Relaxed structures from a DFT study of interstitial C in HfO2 (P21/c)

They can include metastable forms and reference structures, such as a clean host or a free molecule. Learned potentials proposed many of the starting structures, and made any amorphous part.

A periodic cell (CHf24O48, charge -2), relaxed in r2SCAN with forces of up to 0.28 eV/Å left:
73
Lattice="5.9776 -5.1817 -5.2301 5.9776 5.1817 -5.2301 3.3847 0 10.4407" pbc="T T T"
O 8.443 0.861 -7.007
Hf 10.198 -0.209 -6.74
Hf 7.304 -2.804 -6.329
Hf 7.296 2.386 -6.284
O 9.017 -1.729 -6.045
O 6.219 -1.196 -5.252
O 10.816 1.248 -5.311
O 11.35 -1.259 -5.12
O 6.196 3.972 -5.082
O 8.152 -3.55 -4.508
O 7.992 1.774 -4.4
Hf 9.777 -2.37 -4.171
Hf 9.715 2.829 -4.112
Hf 6.854 -4.893 -3.667
Hf 6.874 0.143 -3.707
Hf 11.965 0.237 -3.698
O 8.773 -0.717 -3.509
O 6.711 -2.118 -3.092
O 5.172 -3.968 -2.719
O 5.291 1.392 -2.74
O 10.437 1.38 -2.703
C 5.744 -1.305 -2.481
O 10.946 -1.327 -2.49
O 5.788 3.849 -2.484
O 2.487 0.911 -1.86
O 7.579 -4.35 -1.771
O 7.661 0.897 -1.828
O 12.723 0.891 -1.798
Hf 4.218 -0.251 -1.591
Hf 9.351 -0.191 -1.542
Hf 14.437 -0.199 -1.521
Hf 6.41 -2.781 -1.063
Hf 6.431 2.351 -1.115
O 2.992 -1.688 -0.762
O 8.162 -1.683 -0.798
O 8.142 3.452 -0.794
O 4.893 1.248 -0.13
O 9.976 1.267 -0.115
O 10.48 -1.237 0.1
O 5.309 -1.274 0.219
O 7.18 -3.451 0.837
O 7.179 1.709 0.802
O 12.289 1.72 0.805
Hf 8.892 -2.35 1.073
Hf 8.873 2.815 1.095
Hf 5.972 0.219 1.524
Hf 11.125 0.228 1.522
O 7.698 -0.866 1.805
O 12.806 -0.896 1.811
O 7.703 4.321 1.811
O 2.578 -0.862 1.851
O 9.507 -3.836 2.49
O 9.539 1.34 2.482
O 4.419 1.355 2.495
O 10.028 -1.339 2.672
O 9.993 3.853 2.746
O 4.901 -1.302 2.778
O 6.738 0.894 3.407
Hf 3.318 -0.21 3.722
Hf 8.463 -0.199 3.675
Hf 5.575 2.385 4.135
Hf 5.577 -2.781 4.167
O 7.263 -1.673 4.431
O 7.286 3.478 4.414
O 9.139 -3.896 5.105
O 3.988 1.281 5.101
O 9.086 1.282 5.093
O 4.446 -1.244 5.358
O 6.313 1.725 6.01
Hf 8.068 -2.357 6.332
Hf 8.046 2.821 6.319
Hf 5.125 0.238 6.748
O 6.717 -0.92 7.022

A periodic cell (CHf24O48, charge -1, atomic moments summing to 0.7 μB), relaxed in r2SCAN with forces of up to 0.35 eV/Å left:
73
Lattice="5.9776 -5.1817 -5.2301 5.9776 5.1817 -5.2301 3.3847 0 10.4407" pbc="T T T"
O 8.444 0.868 -7.011
Hf 10.189 -0.202 -6.751
Hf 7.302 -2.806 -6.322
Hf 7.299 2.401 -6.303
O 9.016 -1.73 -6.054
O 10.812 1.244 -5.306
O 6.188 -1.213 -5.211
O 11.35 -1.26 -5.127
O 6.202 3.968 -5.096
O 8.114 -3.518 -4.484
O 8 1.807 -4.399
Hf 9.774 -2.363 -4.17
Hf 9.737 2.838 -4.117
Hf 6.89 0.204 -3.755
Hf 6.856 -4.923 -3.675
Hf 11.956 0.216 -3.688
O 8.778 -0.696 -3.535
O 6.761 -2.019 -2.982
O 5.198 -3.919 -2.722
O 5.292 1.409 -2.738
O 10.421 1.376 -2.705
C 5.774 -1.287 -2.466
O 10.929 -1.333 -2.489
O 5.788 3.867 -2.494
O 7.573 -4.371 -1.764
O 7.605 0.841 -1.826
O 2.481 0.889 -1.839
O 12.71 0.869 -1.795
Hf 4.205 -0.213 -1.53
Hf 9.331 -0.207 -1.542
Hf 14.432 -0.204 -1.53
Hf 6.428 2.367 -1.119
Hf 6.418 -2.838 -1.027
O 3.012 -1.687 -0.775
O 8.16 -1.707 -0.788
O 8.164 3.427 -0.821
O 9.962 1.25 -0.119
O 4.876 1.266 -0.126
O 10.477 -1.251 0.106
O 5.326 -1.242 0.198
O 7.17 1.719 0.798
O 12.27 1.72 0.796
O 7.176 -3.463 0.853
Hf 8.892 -2.359 1.083
Hf 8.876 2.808 1.085
Hf 5.987 0.23 1.533
Hf 11.106 0.214 1.522
O 7.708 -0.861 1.804
O 12.811 -0.876 1.801
O 2.596 -0.847 1.832
O 7.711 4.319 1.801
O 9.526 -3.839 2.495
O 9.532 1.339 2.481
O 4.42 1.353 2.5
O 10.031 -1.334 2.689
O 10.013 3.855 2.732
O 4.905 -1.311 2.762
O 6.737 0.88 3.421
Hf 3.331 -0.211 3.716
Hf 8.461 -0.202 3.677
Hf 5.548 -2.797 4.141
Hf 5.569 2.382 4.143
O 7.261 -1.71 4.403
O 7.29 3.464 4.405
O 9.117 -3.898 5.107
O 3.99 1.264 5.114
O 9.11 1.278 5.09
O 4.467 -1.256 5.353
O 6.311 1.727 6.023
Hf 8.004 -2.386 6.275
Hf 8.037 2.828 6.314
Hf 5.129 0.227 6.747
O 6.794 -0.898 7.02

A periodic cell (CHf24O48, charge -1, atomic moments summing to 0.7 μB), relaxed in r2SCAN with forces of up to 0.40 eV/Å left:
73
Lattice="5.9776 -5.1817 -5.2301 5.9776 5.1817 -5.2301 3.3847 0 10.4407" pbc="T T T"
O 8.329 0.583 -6.967
Hf 10.175 -0.246 -6.745
Hf 7.309 -2.835 -6.312
Hf 7.364 2.352 -6.349
O 9.072 -1.801 -6.039
O 10.888 1.16 -5.301
O 6.248 -1.288 -5.119
O 11.363 -1.297 -5.096
O 6.196 3.91 -5.095
O 8.076 -3.505 -4.427
O 8.081 1.756 -4.444
Hf 9.786 -2.405 -4.149
Hf 9.799 2.787 -4.139
Hf 6.911 0.209 -3.74
Hf 12.006 0.188 -3.691
O 8.645 -0.856 -3.459
O 5.316 -3.876 -2.719
O 10.435 1.342 -2.727
O 5.358 1.352 -2.74
O 5.927 -1.294 -2.553
O 10.918 -1.345 -2.496
O 5.793 3.838 -2.478
O 2.546 0.946 -1.891
O 7.62 -4.293 -1.797
O 12.734 0.841 -1.783
O 7.651 0.884 -1.829
Hf 4.306 -0.171 -1.603
Hf 9.334 -0.231 -1.531
Hf 14.472 -0.23 -1.524
C 3.463 -2.228 -1.366
Hf 6.366 -2.791 -1.093
Hf 6.472 2.376 -1.08
O 8.14 -1.72 -0.817
O 8.172 3.464 -0.772
O 2.802 -1.226 -0.594
O 4.926 1.247 -0.111
O 9.993 1.242 -0.126
O 5.387 -1.253 0.138
O 10.465 -1.273 0.101
O 7.173 -3.465 0.81
O 7.22 1.705 0.816
O 12.273 1.739 0.862
Hf 8.884 -2.394 1.069
Hf 8.936 2.8 1.096
Hf 0.91 0.196 1.549
Hf 6.034 0.209 1.533
Hf 11.124 0.167 1.527
O 7.735 -0.883 1.81
O 12.876 -0.864 1.759
O 7.752 4.3 1.81
O 2.6 -0.927 1.896
O 9.533 -3.874 2.491
O 4.454 1.319 2.498
O 9.554 1.326 2.487
O 10.021 -1.394 2.7
O 4.95 -1.343 2.74
O 10.079 3.847 2.711
O 6.763 0.841 3.436
Hf 3.352 -0.225 3.709
Hf 8.493 -0.248 3.711
Hf 5.593 2.366 4.129
Hf 5.592 -2.815 4.15
O 7.324 -1.767 4.424
O 7.312 3.435 4.383
O 9.132 -3.943 5.119
O 9.13 1.211 5.112
O 4.009 1.253 5.112
O 4.517 -1.26 5.337
O 6.309 1.765 6.005
Hf 8.059 2.795 6.291
Hf 8.017 -2.364 6.374
Hf 5.155 0.245 6.73
O 6.947 -0.719 6.899

A periodic cell (CHf24O48), relaxed in r2SCAN with forces of up to 0.29 eV/Å left:
73
Lattice="5.9776 -5.1817 -5.2301 5.9776 5.1817 -5.2301 3.3847 0 10.4407" pbc="T T T"
O 8.35 0.609 -6.915
Hf 10.184 -0.248 -6.732
Hf 7.313 -2.83 -6.282
O 9.083 -1.813 -6.034
O 10.796 1.281 -5.353
O 6.244 -1.289 -5.094
O 11.36 -1.243 -5.105
O 6.223 3.901 -5.105
O 8.096 1.773 -4.471
O 8.073 -3.477 -4.395
Hf 9.79 -2.394 -4.138
Hf 9.826 2.775 -4.05
Hf 4.627 -2.395 -3.999
Hf 6.939 0.212 -3.749
Hf 12.009 0.199 -3.691
O 8.663 -0.839 -3.454
O 5.36 -3.897 -2.71
O 5.358 1.346 -2.736
O 10.44 1.335 -2.712
O 5.964 -1.271 -2.534
O 10.923 -1.343 -2.479
O 5.811 3.833 -2.487
C 3.361 -2.174 -1.899
O 7.642 -4.307 -1.797
O 2.529 0.876 -1.807
O 7.665 0.902 -1.838
O 12.742 0.868 -1.802
Hf 4.366 -0.126 -1.593
Hf 9.342 -0.225 -1.517
Hf 14.457 -0.219 -1.511
Hf 6.415 -2.799 -1.105
Hf 6.492 2.391 -1.085
O 8.147 -1.707 -0.798
O 2.894 -1.507 -0.816
O 8.187 3.47 -0.792
O 9.995 1.247 -0.114
O 4.937 1.266 -0.104
O 5.316 -1.269 0.107
O 10.466 -1.271 0.127
O 7.159 -3.467 0.79
O 7.221 1.704 0.81
O 12.301 1.676 0.84
Hf 8.886 -2.387 1.085
Hf 8.926 2.805 1.096
Hf 0.919 0.192 1.538
Hf 6.033 0.215 1.537
Hf 11.123 0.164 1.549
O 2.647 -0.893 1.817
O 7.706 -0.911 1.836
O 12.87 -0.875 1.797
O 7.726 4.301 1.814
O 9.537 -3.862 2.506
O 4.461 1.319 2.502
O 9.547 1.32 2.481
O 10.014 -1.385 2.725
O 10.021 3.85 2.722
O 4.955 -1.352 2.756
O 6.763 0.853 3.429
Hf 8.471 -0.271 3.732
Hf 3.371 -0.209 3.709
Hf 10.661 2.325 4.072
Hf 5.597 2.367 4.145
Hf 5.604 -2.821 4.187
O 7.304 3.451 4.417
O 7.302 -1.74 4.495
O 9.132 -3.946 5.138
O 9.115 1.215 5.104
O 4.005 1.257 5.12
O 4.515 -1.25 5.361
O 6.312 1.745 6.037
Hf 8.056 2.806 6.304
Hf 5.119 0.252 6.756
O 6.895 -0.741 6.982

A periodic cell (CHf24O48), relaxed in r2SCAN with forces of up to 0.50 eV/Å left:
73
Lattice="5.9776 -5.1817 -5.2301 5.9776 5.1817 -5.2301 3.3847 0 10.4407" pbc="T T T"
O 8.483 0.904 -7.042
Hf 10.229 -0.188 -6.79
Hf 7.262 -2.73 -6.28
O 9.063 -1.777 -6.108
O 10.845 1.298 -5.376
O 6.229 -1.245 -5.134
O 11.346 -1.2 -5.129
O 6.133 3.859 -5.117
O 8.066 1.706 -4.484
O 7.957 -3.228 -4.332
Hf 9.774 -2.357 -4.159
Hf 9.803 2.776 -4.125
Hf 6.905 0.225 -3.71
Hf 12.004 0.219 -3.713
O 8.66 -0.785 -3.459
O 5.306 -3.853 -2.738
O 5.33 1.35 -2.729
O 10.441 1.346 -2.745
O 5.879 -1.353 -2.516
O 10.912 -1.346 -2.498
O 5.785 3.852 -2.507
O 7.668 -4.32 -1.869
O 7.642 0.905 -1.825
O 12.738 0.877 -1.815
O 2.398 0.665 -1.625
Hf 9.342 -0.213 -1.537
Hf 14.438 -0.223 -1.519
Hf 4.37 -0.139 -1.502
Hf 6.483 -2.848 -1.149
Hf 6.49 2.435 -1.1
O 8.181 -1.721 -0.83
O 2.844 -1.579 -0.819
O 8.17 3.512 -0.723
C 2.575 -0.168 -0.348
O 9.999 1.262 -0.128
O 4.989 1.354 -0.126
O 5.348 -1.26 0.103
O 10.471 -1.256 0.116
O 7.205 -3.487 0.767
O 7.227 1.715 0.819
O 12.3 1.736 0.807
Hf 8.91 -2.382 1.074
Hf 8.901 2.811 1.098
Hf 1.065 0.162 1.392
Hf 6.013 0.23 1.506
Hf 11.122 0.228 1.514
O 7.712 -0.891 1.799
O 12.827 -0.845 1.786
O 7.721 4.309 1.83
O 2.574 -1.087 1.971
O 9.602 -3.842 2.484
O 4.422 1.32 2.458
O 9.528 1.316 2.495
O 4.956 -1.332 2.726
O 10.028 -1.319 2.721
O 10.017 3.827 2.717
O 6.724 0.863 3.424
Hf 3.379 -0.227 3.71
Hf 8.433 -0.229 3.685
Hf 5.598 -2.807 4.143
Hf 10.582 2.316 4.12
Hf 5.561 2.377 4.146
O 7.306 -1.732 4.426
O 7.255 3.454 4.426
O 9.122 -3.926 5.073
O 4.011 1.248 5.107
O 9.079 1.227 5.111
O 4.53 -1.258 5.35
O 6.285 1.722 6.106
Hf 8.065 -2.39 6.33
Hf 8.013 2.823 6.334
Hf 5.151 0.161 6.742
O 6.908 -0.856 7.057

A periodic cell (CHf48O96, charge -2), relaxed in r2SCAN with forces of up to 0.15 eV/Å left:
145
Lattice="-4.249 10.3634 -5.2171 -4.249 -10.3634 -5.2171 -6.8419 0 10.4537" pbc="T T T"
Hf -7.612 0.269 -8.891
O -8.702 -1.373 -7.708
O -6.872 -4.311 -7.034
O -6.878 0.812 -7.005
Hf -10.261 -0.225 -6.733
Hf -8.039 -2.815 -6.307
Hf -8.049 2.384 -6.291
O -6.317 -1.739 -6.031
O -6.299 3.48 -6.012
O -4.457 -9.095 -5.343
O -4.509 -3.914 -5.346
O -9.623 1.238 -5.306
O -4.495 1.258 -5.334
O -4.483 6.441 -5.338
O -9.126 -1.266 -5.095
O -9.151 3.9 -5.001
O -7.302 -3.459 -4.417
O -7.28 1.715 -4.384
O -7.284 6.876 -4.432
Hf -5.535 -7.554 -4.109
Hf -10.703 -2.377 -4.132
Hf -5.571 -2.378 -4.133
Hf -5.577 2.814 -4.133
Hf -5.582 7.991 -4.132
Hf -8.489 -4.958 -3.694
Hf -3.344 -5.04 -3.709
Hf -8.469 0.222 -3.695
Hf -3.361 0.223 -3.688
Hf -8.484 5.392 -3.7
Hf -3.362 5.399 -3.698
O -6.886 -6.098 -3.427
O -11.87 -0.876 -3.412
O -6.754 -0.873 -3.411
O -6.761 4.307 -3.405
O -3.517 -7.332 -3.099
O -5.047 -9.183 -2.724
O -10.078 -3.84 -2.72
O -4.924 -3.781 -2.732
O -10.039 1.333 -2.714
O -4.92 1.342 -2.72
O -4.94 6.499 -2.733
C -4.475 -6.501 -2.492
O -9.559 -1.333 -2.486
O -4.427 -1.306 -2.488
O -9.574 3.848 -2.453
O -4.443 3.847 -2.492
O -7.752 -4.286 -1.826
O -2.562 -4.285 -1.83
O -12.824 0.875 -1.839
O -7.73 0.863 -1.795
O -2.603 0.884 -1.804
O -7.741 6.044 -1.796
Hf -5.994 -5.448 -1.6
Hf -11.123 -0.212 -1.521
Hf -6.004 -0.217 -1.524
Hf -6.016 4.961 -1.527
Hf -8.902 -2.814 -1.086
Hf -3.79 -2.833 -1.109
Hf -8.902 2.37 -1.082
Hf -3.777 2.38 -1.065
Hf -8.912 7.548 -1.077
O -7.223 -6.889 -0.769
O -12.299 -1.714 -0.796
O -7.191 -1.714 -0.801
O -2.075 -1.712 -0.803
O -7.196 3.457 -0.802
O -2.088 3.483 -0.802
O -7.205 8.619 -0.792
O -10.472 -3.924 -0.109
O -5.345 -3.934 -0.123
O -10.448 1.251 -0.115
O -5.37 1.254 -0.117
O -10.483 6.435 -0.104
O -5.373 6.441 -0.124
O -9.993 -6.433 0.111
O -9.993 -1.254 0.13
O -4.876 -1.26 0.115
O -9.978 3.918 0.132
O -4.903 3.926 0.105
O -13.152 1.611 0.715
O -8.178 -8.648 0.805
O -13.269 -3.462 0.817
O -8.159 -3.463 0.806
O -8.16 1.72 0.819
O -3.049 1.702 0.805
O -8.173 6.895 0.817
Hf -6.455 -7.552 1.096
Hf -11.561 -2.365 1.101
Hf -6.435 -2.387 1.073
Hf -11.546 2.806 1.083
Hf -6.444 2.807 1.089
Hf -9.337 -4.967 1.527
Hf -9.335 0.212 1.534
Hf -4.216 0.217 1.523
Hf -9.348 5.397 1.541
O -12.548 4.456 1.733
O -7.628 -6.051 1.826
O -12.744 -0.89 1.829
O -7.618 -0.877 1.804
O -2.546 -0.924 1.822
O -7.627 4.315 1.805
O -5.8 -3.855 2.495
O -10.903 -3.846 2.495
O -10.901 1.333 2.503
O -5.798 1.328 2.489
O -10.875 6.551 2.515
O -10.41 -6.524 2.685
O -10.418 -1.337 2.738
O -5.32 -1.349 2.727
O -5.336 3.844 2.727
O -10.421 9.046 2.747
O -10.38 3.839 2.757
O -8.603 -4.312 3.427
O -3.507 0.845 3.431
O -8.591 0.864 3.423
O -8.597 6.051 3.435
Hf -11.985 -5.398 3.691
Hf -6.883 -5.399 3.711
Hf -12.003 -0.223 3.708
Hf -6.873 -0.223 3.695
Hf -11.972 4.976 3.699
Hf -6.879 4.966 3.699
Hf -9.759 -7.992 4.127
Hf -9.772 2.368 4.148
Hf -4.648 2.378 4.132
Hf -9.774 -2.811 4.158
Hf -9.77 7.568 4.151
O -8.04 -6.911 4.409
O -8.051 -1.717 4.417
O -8.046 3.451 4.416
O -6.231 1.254 5.102
O -10.839 -6.39 5.196
O -5.747 -1.261 5.341
O -10.855 -1.245 5.35
O -10.832 3.926 5.358
O -10.852 9.122 5.363
O -9.05 -3.411 6.041
O -9.022 1.721 6.037
Hf -7.329 -2.374 6.316
Hf -7.302 2.809 6.305
Hf -5.09 0.215 6.739
O -8.476 -0.854 7.04
O -8.484 4.309 7.021
O -6.653 1.335 7.716
Hf -7.738 -0.212 8.94

A periodic cell (CHf48O96, charge -1, atomic moments summing to 0.7 μB), relaxed in r2SCAN with forces of up to 0.22 eV/Å left:
145
Lattice="-4.249 10.3634 -5.2171 -4.249 -10.3634 -5.2171 -6.8419 0 10.4537" pbc="T T T"
Hf -7.61 0.188 -8.901
O -8.721 -1.386 -7.731
O -6.864 -4.331 -7.016
O -7.027 0.596 -6.954
Hf -10.242 -0.22 -6.737
C -5.935 2.982 -6.593
Hf -8.041 -2.826 -6.304
Hf -8 2.366 -6.334
O -6.284 -1.805 -6.043
O -6.59 3.983 -5.799
O -4.494 -9.109 -5.338
O -4.486 -3.935 -5.34
O -9.619 1.221 -5.306
O -4.463 1.178 -5.293
O -4.454 6.452 -5.34
O -9.101 -1.273 -5.102
O -7.299 -3.466 -4.4
O -7.288 1.757 -4.425
O -7.275 6.864 -4.433
Hf -5.564 -7.551 -4.13
Hf -10.679 -2.366 -4.125
Hf -5.577 -2.382 -4.133
Hf -5.566 2.802 -4.123
Hf -5.575 7.974 -4.143
Hf -8.469 -4.969 -3.679
Hf -3.35 -4.922 -3.723
Hf -8.463 0.23 -3.706
Hf -3.349 0.206 -3.697
Hf -8.459 5.378 -3.686
Hf -3.349 5.403 -3.696
O -6.75 -6.057 -3.407
O -11.856 -0.862 -3.4
O -6.739 -0.853 -3.435
O -6.778 4.257 -3.317
O -4.938 -9.019 -2.729
O -10.026 -3.839 -2.714
O -4.937 -3.842 -2.727
O -10.036 1.334 -2.705
O -4.927 1.346 -2.72
O -4.929 6.488 -2.729
O -4.418 -6.495 -2.505
O -9.54 -1.324 -2.49
O -4.441 -1.328 -2.49
O -9.558 3.843 -2.475
O -4.429 3.845 -2.483
O -2.563 -4.191 -1.912
O -7.723 -4.319 -1.789
O -12.842 0.862 -1.772
O -7.723 0.879 -1.808
O -2.611 0.871 -1.806
O -7.719 6.061 -1.798
Hf -6 -5.41 -1.514
Hf -11.11 -0.207 -1.507
Hf -6.01 -0.21 -1.525
Hf -6.01 4.95 -1.505
Hf -8.896 -2.808 -1.08
Hf -3.779 -2.81 -1.096
Hf -8.912 2.377 -1.06
Hf -3.781 2.371 -1.082
Hf -8.892 7.561 -1.086
O -7.195 -6.909 -0.803
O -12.276 -1.72 -0.796
O -7.176 -1.723 -0.809
O -2.076 -1.698 -0.793
O -7.193 3.462 -0.768
O -2.064 3.457 -0.806
O -7.175 8.652 -0.798
O -10.459 -3.928 -0.107
O -5.345 -3.926 -0.121
O -10.477 1.261 -0.083
O -5.354 1.254 -0.113
O -10.458 6.444 -0.122
O -5.354 6.434 -0.106
O -9.99 -6.441 0.127
O -4.924 -6.443 0.133
O -9.97 -1.253 0.125
O -4.873 -1.254 0.122
O -9.989 3.924 0.122
O -4.866 3.919 0.128
O -8.165 -8.644 0.817
O -13.251 -3.456 0.825
O -8.152 -3.462 0.814
O -8.155 1.719 0.82
O -3.04 1.722 0.809
O -8.141 6.921 0.803
O -13.302 1.747 0.88
Hf -6.44 -7.565 1.092
Hf -11.537 -2.374 1.096
Hf -6.434 -2.375 1.09
Hf -6.437 2.805 1.098
Hf -11.59 2.836 1.171
Hf -9.328 -4.972 1.535
Hf -9.338 0.227 1.548
Hf -4.21 0.213 1.528
Hf -9.308 5.401 1.509
O -12.655 4.482 1.685
O -7.618 -6.062 1.819
O -12.708 -0.858 1.79
O -7.614 -0.866 1.806
O -2.507 -0.882 1.803
O -7.581 4.335 1.8
O -10.896 -3.852 2.502
O -5.777 -3.854 2.487
O -10.906 1.32 2.519
O -5.782 1.332 2.499
O -10.853 6.553 2.482
O -10.411 -6.522 2.74
O -10.423 -1.336 2.735
O -5.306 -1.334 2.73
O -5.3 3.842 2.739
O -10.299 3.896 2.689
O -10.408 9.043 2.742
O -8.588 -4.32 3.426
O -8.6 0.89 3.43
O -3.473 0.862 3.421
O -8.569 6.066 3.419
Hf -11.921 5.023 3.628
Hf -11.978 -5.407 3.706
Hf -6.876 -5.414 3.714
Hf -12.023 -0.234 3.719
Hf -6.885 -0.2 3.694
Hf -6.878 4.956 3.709
Hf -9.764 -2.799 4.134
Hf -9.842 2.399 4.143
Hf -4.651 2.366 4.141
Hf -9.743 7.567 4.144
Hf -9.762 -7.988 4.159
O -8.039 -6.93 4.433
O -8.04 -1.712 4.403
O -8.067 3.463 4.42
O -6.225 1.257 5.111
O -10.845 -6.438 5.343
O -5.732 -1.248 5.341
O -10.844 9.102 5.347
O -10.849 -1.283 5.352
O -10.837 3.933 5.376
O -9.025 -3.409 5.999
O -9.032 1.729 6.037
Hf -7.299 -2.361 6.298
Hf -7.317 2.802 6.303
Hf -5.084 0.218 6.758
O -8.465 -0.862 7.03
O -8.47 4.315 7.035
O -6.649 1.338 7.722
Hf -7.732 -0.213 8.929

A periodic cell (CHf24O48, charge -1, atomic moments summing to 0.7 μB), relaxed in r2SCAN with forces of up to 0.19 eV/Å left:
73
Lattice="5.9776 -5.1817 -5.2301 5.9776 5.1817 -5.2301 3.3847 0 10.4407" pbc="T T T"
O 8.44 0.927 -7.059
Hf 10.159 -0.176 -6.746
Hf 7.28 -2.752 -6.287
Hf 7.281 2.412 -6.312
O 8.966 -1.653 -5.988
O 10.834 1.297 -5.341
O 6.168 3.996 -5.2
O 6.185 -1.184 -5.084
O 11.288 -1.212 -5.025
O 8.092 1.704 -4.468
O 7.983 -3.354 -4.388
Hf 9.758 2.853 -4.156
Hf 9.717 -2.313 -4.108
Hf 6.84 0.29 -3.666
Hf 11.946 0.261 -3.686
O 8.558 -0.815 -3.387
O 6.757 3.233 -2.966
O 5.267 -3.737 -2.719
O 5.192 1.298 -2.717
O 10.38 1.386 -2.718
O 5.774 -1.281 -2.481
O 10.868 -1.278 -2.458
C 5.731 3.923 -2.451
O 7.582 -4.319 -1.809
O 7.559 0.848 -1.754
O 2.454 0.905 -1.772
O 12.697 0.915 -1.799
Hf 4.196 -0.172 -1.51
Hf 9.292 -0.181 -1.503
Hf 14.419 -0.168 -1.54
Hf 6.41 -2.785 -1.103
Hf 6.409 2.378 -1.018
O 3.02 -1.694 -0.811
O 8.146 -1.723 -0.811
O 8.147 3.507 -0.775
O 4.82 1.278 -0.067
O 9.951 1.298 -0.106
O 5.356 -1.228 0.114
O 10.425 -1.222 0.135
O 7.152 -3.43 0.81
O 12.273 1.755 0.804
O 7.157 1.753 0.862
Hf 8.857 -2.341 1.097
Hf 8.875 2.855 1.094
Hf 0.896 0.223 1.5
Hf 11.09 0.261 1.528
Hf 5.96 0.249 1.553
O 2.796 -0.656 1.706
O 12.741 -0.873 1.807
O 7.692 -0.829 1.811
O 7.691 4.352 1.816
O 9.515 -3.813 2.494
O 4.426 1.408 2.539
O 9.503 1.375 2.505
O 9.99 -1.298 2.746
O 10.014 3.881 2.702
O 4.938 -1.301 2.755
O 6.716 0.905 3.445
Hf 3.342 -0.172 3.703
Hf 8.436 -0.172 3.71
Hf 5.554 -2.769 4.154
Hf 5.532 2.418 4.15
O 7.273 -1.684 4.419
O 7.24 3.509 4.419
O 9.089 -3.873 5.105
O 3.968 1.284 5.123
O 9.099 1.315 5.117
O 4.484 -1.217 5.35
O 6.276 1.75 6.035
Hf 8.021 -2.325 6.328
Hf 7.983 2.828 6.289
Hf 5.113 0.247 6.764
O 6.818 -0.846 7.045

A periodic cell (CHf24O48, charge -1, net moment 1 μB), relaxed in HSE06 with forces of up to 0.16 eV/Å left:
73
Lattice="5.9776 -5.1817 -5.2301 5.9776 5.1817 -5.2301 3.3847 0 10.4407" pbc="T T T"
O 8.324 0.579 -6.965
Hf 10.175 -0.241 -6.741
Hf 7.312 -2.833 -6.314
Hf 7.367 2.351 -6.349
O 9.074 -1.8 -6.038
O 10.888 1.164 -5.295
O 6.248 -1.287 -5.122
O 11.36 -1.298 -5.098
O 6.195 3.908 -5.098
O 8.077 -3.508 -4.431
O 8.081 1.756 -4.444
Hf 9.787 -2.407 -4.15
Hf 9.796 2.79 -4.132
Hf 6.913 0.207 -3.742
Hf 12.004 0.187 -3.693
O 8.646 -0.857 -3.458
O 5.319 -3.876 -2.72
O 10.436 1.341 -2.724
O 5.362 1.35 -2.74
O 5.928 -1.296 -2.555
O 10.914 -1.345 -2.498
O 5.79 3.839 -2.478
O 2.551 0.952 -1.901
O 7.62 -4.294 -1.8
O 12.732 0.84 -1.785
O 7.652 0.885 -1.834
Hf 4.302 -0.178 -1.608
Hf 9.333 -0.231 -1.531
Hf 14.471 -0.228 -1.523
C 3.461 -2.222 -1.369
Hf 6.368 -2.795 -1.092
Hf 6.47 2.377 -1.079
O 8.14 -1.721 -0.814
O 8.17 3.466 -0.768
O 2.801 -1.224 -0.588
O 4.926 1.242 -0.113
O 9.995 1.242 -0.125
O 5.387 -1.26 0.143
O 10.464 -1.272 0.098
O 7.172 -3.464 0.811
O 7.218 1.704 0.813
O 12.273 1.741 0.863
Hf 8.885 -2.395 1.069
Hf 8.934 2.798 1.096
Hf 0.91 0.193 1.548
Hf 6.032 0.208 1.535
Hf 11.123 0.169 1.528
O 7.736 -0.882 1.812
O 12.876 -0.863 1.764
O 7.751 4.3 1.812
O 2.598 -0.93 1.907
O 9.538 -3.876 2.492
O 4.454 1.318 2.499
O 9.555 1.326 2.488
O 10.019 -1.393 2.696
O 4.947 -1.342 2.742
O 10.077 3.849 2.71
O 6.763 0.841 3.434
Hf 3.353 -0.222 3.713
Hf 8.494 -0.245 3.71
Hf 5.593 2.367 4.128
Hf 5.593 -2.815 4.153
O 7.326 -1.769 4.423
O 7.312 3.435 4.385
O 9.135 -3.941 5.12
O 9.132 1.213 5.114
O 4.011 1.254 5.114
O 4.513 -1.263 5.337
O 6.308 1.77 6.002
Hf 8.059 2.795 6.29
Hf 8.019 -2.363 6.372
Hf 5.159 0.242 6.728
O 6.953 -0.714 6.889
